Simulation summary

Calculations on CaTc2O8 (P-3m1) with r2SCAN+rVV10 yield a volume of 15.3 Å³/atom. With r2SCAN+rVV10, we obtain for a random solid solution of InAsSb (Sb fraction 0.889) (F-43m) a volume of 33.9 Å³/atom. With r2SCAN, we obtain for Ta2Mo2C3 (C2/m) a volume of 11.9 Å³/atom. With r2SCAN, we obtain for a random alloy of Pb0.75Rh0.25O2 (P42/mnm) a volume of 13.2 Å³/atom. With r2SCAN, we obtain for Hf2Fe12P7 (P-6) a volume of 11.6 Å³/atom. Calculations on Sr2Ta2O7 (Cmcm) with r2SCAN yield a volume of 14.0 Å³/atom. Experimentally, Sr2Ta2O7 (Cmc21) has a volume of 13.84 Å³/atom (diffraction). With r2SCAN+rVV10, we obtain for KRe2O4F7 (P2/c) a volume of 13.7 Å³/atom. With r2SCAN, we obtain for VNi3Al2 (P4/mmm) a volume of 11.9 Å³/atom. Calculations on Ca3CoRhO6 (R-3c) with r2SCAN yield a volume of 11.8 Å³/atom. With r2SCAN+rVV10, we obtain for a random alloy of Cd0.257Zn0.743Te (F-43m) a volume of 29.7 Å³/atom. With r2SCAN, we obtain for a random solid solution of LaPd0.5Ni0.5Ge2 (Cmcm) a volume of 20.2 Å³/atom. Calculations on chalcopyrite CuInSe2 with r2SCAN yield a volume of 24.6 Å³/atom. As measured, it has a volume of 24.30 Å³/atom (293 K, diffraction).